[PBEsol] Ga3AlLi4O8 (P1), +1.2% equibiaxial strain in (001): ΔE vs. the undeformed cell = 1.357 meV atom⁻¹, mean biaxial stress (tension positive) = 2.006 GPa
[revTPSS] In2LuGe (P4/mmm) (remark: doubtful: it includes the strain energy of another functional's geometry): E_f = -0.44 eV per atom
[RPBE] C15 Cu2Mg, at 20 gigapascals (remark: without LO-TO splitting): highest-frequency Γ mode without LO–TO splitting = 400 cm⁻¹
[PBEsol] ZrHf3N2 (Amm2), at 15 gigapascals: volume per atom = 14.3 Å³/atom
[MS2] CoNiSi (F-43m): volume per atom = 12.3 Å³/atom
[PBEsol] trigonal selenium (P3221): VRH shear modulus G = 19.78 GPa, VRH-averaged elastic modulus E = 48.40 GPa, single-crystal elastic constant C11 = 37.27 GPa, single-crystal elastic constant C12 = 10.39 GPa, single-crystal elastic constant C13 = 28.87 GPa [experiment: shear modulus = 6.46 GPa (gray), Young's modulus = 23.4 GPa (hexagonal, isotropic average of single-crystal elastic constants, ultrasonics), C11 = 18.7 GPa (hexagonal, single crystal, 300 K), C12 = 6.6 GPa (at room temperature, on a single crystal), C13 = 26.2 GPa (hexagonal, single crystal, 300 K)]
[PBEsol] LiCuIn2Se4 (I-4), -1.5% biaxial strain in the (001) plane: conduction-band effective mass = 0.07 m0
[PBE] ZrSiO4 (Cmmm): a-axis lattice constant = 6.413 Å, b = 6.612 Å, unit-cell edge length c = 2.982 Å, mass per unit volume = 4.815 g/cc, ⟨dNN⟩ = 1.866 Å [experiment: ZrSiO4 (zircon, I41/amd): density = 4.7 g/cm³ (298 K)]
[PBEsol] tetragonal lanthanum oxychloride (P4/nmm), -3% equibiaxial strain in (001): volume per atom = 18.5 Å³/atom [experiment: unstrained LaOCl (P4/nmm): volume = 19.46 Å³/atom (diffraction)]
[SevenNet-0+D3(BJ) (machine-learned potential)] Sn2BiKO6 (Amm2): volume per atom = 13.9 Å³/atom
[RPBE] CdPbSeTe (R3m): volume per atom = 30.8 Å³/atom
[r2SCAN] rock-salt NbC (Fm-3m): single-crystal elastic constant C44 = 171.0 GPa, νH = 0.232, aggregate compressional wave velocity VP = 8.746 km/s, polycrystalline shear wave velocity = 5.169 km/s, Debye temperature derived from elastic moduli = 756.4 K [experiment: C44 = 150 GPa (rock salt, single crystal), Poisson's ratio = 0.22 (298 K), Debye temperature = 761 K (NaCl type, calorimetric)]